DFT results

Crystal; Symmetry; Case; Functional; Remark; Result; measured
tetragonal AlRu₂Ta; P4/mmm, No. 123; -; PBEsol; -; "DOS within ~0.2 eV of EF 0.226 states/eV per atom; mean Fermi speed 4.929 10⁵ m/s"; -
PtCo2Si6; Immm; -; PBEsol; -; calculated energy gap 0.0 eV; -
hexagonal NbP; P6₃/mmc, No. 194; -; PBEsol; without LO-TO splitting; highest optical phonon frequency at Γ 419 cm^-1; NbP (non-centrosymmetric body-centred tetragonal (NbAs type), I41md): highest zone-centre phonon 389.2 cm⁻¹ (single crystal, 300 K, polarized micro-Raman)
SnPbO2; P4mm; -4.5% biaxial strain in the (001) plane, other dimensions held; r2SCAN+rVV10; without LO-TO splitting; highest optical phonon frequency at Γ 546 cm^-1; -
cubic Mo₂NbTi; Fm3̄m, No. 225; -; r2SCAN+rVV10; -; "DOS within ~0.2 eV of EF 1.107 states/eV per atom; mean Fermi speed 5.143 10⁵ m/s"; -
orthorhombic PbTaCSn; Pmm2, No. 25; -; optB88-vdW; doubtful: it includes the strain energy of another functional's geometry; heat of formation 0.5 eV/atom; -
tetragonal ZrS₂; I4₁/amd, No. 141; -; PBE+D3(BJ); -; energy difference ΔE with respect to the P42/nmc phase -64.17 meV atom⁻¹; -
HfSnS4; -; sheet; LDA; -; electron affinity χ 6.5 eV; -
monoclinic NaHSeO₄; P2₁/c, No. 14; +2.4% uniaxial strain along [001]; SevenNet-0+D3(BJ) (machine-learned potential); -; "energy difference ΔE with respect to the unstrained lattice 0.704 meV atom⁻¹; uniaxial stress (tension positive) 0.716 GPa"; -
orthorhombic IrCo₃; Pmm2, No. 25; +1% biaxial strain in the (001) plane; PBE; -; "unit cell dimension a 2.636 Å; lattice constant b 4.165 Å; unit-cell edge length c 4.398 Å; calculated density 12.69 g/cm^3; avg. NN distance rNN 2.533 Å; shortest Co nearest-neighbour distance 2.510 Å"; -
Y2CdSe4; P3m1; -; PBEsol; -; "unit cell dimension a 4.669 Å; unit-cell edge length c 12.13 Å; calculated density 4.397 g/cm^3; avg. NN distance rNN 2.637 Å; shortest Se nearest-neighbour distance 2.485 Å; distance from Se to its farthest first-shell neighbor 2.891 Å"; -
In3GaSe3S; -; sheet; r2SCAN; doubtful; harmonic mean of the directional hole effective masses 3.420 m_e; -
wurtzite GaN; P63mc; -; PET-MAD-S 1.6+D3(BJ) (machine-learned potential); -; volume 11 A^3/atom; volume 11.52 Å³/atom (diffraction)
cubic ordered Ba₀.₅Sr₀.₅Hf₀.₅Zr₀.₅O₃; F4̄3m, No. 216; -; SevenNet-0 (machine-learned potential); -; heat of formation -3.3 eV/atom; -
trigonal SnCdCu₂O₄; P3̄m1, No. 164; -; PBEsol; -; volume 14 A^3/atom; -
B1 ZrN; -; +3% uniaxial strain along [001], other dimensions held; PBE; -; "electronic density of states at the Fermi level N(EF) 0.356 states/eV per atom; mean Fermi speed 9.589 10⁵ m/s; energy difference ΔE with respect to the unstrained lattice 15.80 meV atom⁻¹; uniaxial stress (tension positive) 13.22 GPa"; -